Simulation summary

Task: estimate the PBE result for SrLi4CTe [R3m] (at 6 GPa).
Answer: softest optical mode frequency at q = 0 (negative if unstable) 81.16 cm^-1

Q: What does PBE give for ScGa3O6 [Cm, no. 8]?
A: The average volume per atom is 11.1 Å³ per atom.

Task: estimate the PET-MAD-S 1.6 (machine-learned potential) result for InB5N6 [Cm, no. 8].
Answer: bulk modulus B 248 GPa

Task: estimate the PBEsol result for In2Al3As5 [R3m, no. 160] (-1.5% equibiaxial strain in (0001)).
Answer: computed minimum direct band gap 0.677 eV

Q: What does WC give for MgMnSeTe [Pmm2, no. 25]?
A: The magnetization M is 0.00 Bohr magnetons per atom.

Task: estimate the PBEsol result for CuNi2O4 [Fd-3m, no. 227].
Answer: average volume per atom 9.4 Å³ per atom

Q: What does PBEsol give for InAlN2 [P3m1] (+2% biaxial strain in the (11-20) plane, other dimensions held) (remark: doubtful)?
A: The average electronic part of the relative permittivity is 6.820.

Task: estimate the r2SCAN result for Mo3P [I-42m].
Answer: average volume per atom 14.5 Å³ per atom
Measurements on it find a volume of 14.46 Å³/atom (173 K, diffraction).

Task: estimate the PET-OMAD-S (machine-learned potential) result for SnGeTe2 [P4/mmm, no. 123].
Answer: average volume per atom 28.3 Å³ per atom

Q: What does PET-OMat-S (machine-learned potential) give for CuCoNi2 [R-3m] (remark: without LO-TO splitting)?
A: The highest Γ-point phonon frequency is 289 cm^-1.

Task: estimate the PBE result for Co2Ge [Pnma, no. 62] (uniaxial strain ε = -2.25% along [100]).
Answer: magnetization M 0.38 Bohr magnetons per atom

Task: estimate the PET-MAD-S 1.6 (machine-learned potential) result for LuIn2Ge [P4/mmm].
Answer: average volume per atom 21.9 Å³ per atom

Task: estimate the PBE+D3(BJ) result for HfTi4Se10 [P-3m1, no. 164] (under 1.5 GPa pressure).
Answer: average volume per atom 20.5 Å³ per atom

Q: What does MACE-MPA-0 (machine-learned potential) give for SrCaTi2O6 [I-42m, no. 121] (-1.2% equibiaxial strain in (001))?
A: The average volume per atom is 11.7 Å³ per atom.

Task: estimate the PBEsol result for Ru2PtAgAl [I4mm, no. 107].
Answer: calculated density 12.34 g/cm3, ⟨dNN⟩ 2.611 Å, lattice parameter a 2.861 Å, c-axis length 17.50 Å and mean distance d_avg of the 8 nearest atoms from the Ag site 2.828 Å

Task: estimate the PET-OMAD-S (machine-learned potential) result for Mg4TeSe3 [P-43m, no. 215].
Answer: softest optical mode frequency at q = 0 (negative if unstable) 55.11 cm^-1

Q: What does Stillinger-Weber (force field) give for Cd2Zn6S7Se [Cm, no. 8]?
A: The bulk modulus B is 77 GPa.

Task: estimate the PBE+D3(BJ) result for WReS2Se2 [P-6m2].
Answer: calculated density 9.022 g/cm3, ⟨dNN⟩ 2.473 Å, lattice parameter a 3.153 Å, c-axis length 12.66 Å and mean distance d_avg of the 6 nearest atoms from the W site 2.410 Å

Task: estimate the PBE0@PBE result for PbGe2SiTe5 [Cm, no. 8] (remark: doubtful: the step to a band edge, which was taken from another method's bands, may not hold here).
Answer: computed VBM–CBM gap 0.84 eV

Task: estimate the HSE03 result for MgSn5O6 [P4mm] (on the lattice of CdSn5O6).
Answer: computed VBM–CBM gap 1.14 eV

Task: estimate the PET-OMat-S (machine-learned potential) result for TaRuN2 [P63/mmc, no. 194].
Answer: average volume per atom 10.4 Å³ per atom

Q: What does CHGNet 0.3.0 (machine-learned potential) give for AgTaO3 [Pm-3m] (-1% biaxial strain in the (001) plane)?
A: The average volume per atom is 12.6 Å³ per atom.
As measured, unstrained AgTaO3 (R3c) has a volume of 12.10 Å³/atom (diffraction).

Q: What does PBEsol give for Fe2Pt2PdNi3 [Pmm2, no. 25] (uniaxial strain ε = -1.5% along [001])?
A: The lattice parameter a is 3.652 Å, the unit-cell edge length b is 3.727 Å, the c-axis length is 7.323 Å, the calculated density is 13.07 g/cm3, the ⟨dNN⟩ is 2.550 Å and the distance from nickel to the closest atom in its first coordination shell is 2.535 Å.

Q: What does PBEsol give for TiNb3C2N2 [R3m, no. 160] (+3% axial strain along [11-20] at fixed cross-section)?
A: The electronic DOS in a window of about ±0.2 eV centered on the Fermi energy is 0.331 states/eV per atom, the strain energy is 15.38 meV atom⁻¹ and the applied uniaxial stress (σ > 0 for tension) is 15.41 GPa.

Q: What does AM05 give for Al3As2Sb [I-4m2, no. 119] (+1.5% axial strain along [001] at fixed cross-section)?
A: The hole effective mass (harmonic mean over directions) is 0.199 mₑ, the strain energy is 1.602 meV atom⁻¹ and the applied uniaxial stress (σ > 0 for tension) is 1.401 GPa.

Q: What does r2SCAN give for ZrCrMnOs [I-4m2, no. 119]?
A: The computed VBM–CBM gap is 0.00 eV.

Task: estimate the HSEsol result for an isolated sheet of TiSnF8 (biaxial in-plane strain ε = +2%).
Answer: computed minimum direct band gap 6.015 eV

Task: estimate the rVV10 result for MgAg2In [Fm-3m, no. 225].
Answer: average volume per atom 19.6 Å³ per atom

Q: What does PBEsol give for Co2GeSi [P21] (-1.5% uniaxial strain along [100])?
A: The average volume per atom is 11.2 Å³ per atom.

Task: estimate the PBE result for ZrSi2O6 [C222, no. 21] (sheared by +4.5% between the [001] and [100] axes).
Answer: me* 0.66 mₑ

Q: What does HSE06@PBE give for SnSi3C4 [P3m1, no. 156] ((0001) in-plane biaxial strain of +2.25%, no out-of-plane cell relaxation)?
A: The computed minimum direct band gap is 3.639 eV.

Q: What does PBE give for K2Ge2PSb [P3m1, no. 156]?
A: The computed VBM–CBM gap is 0.00 eV.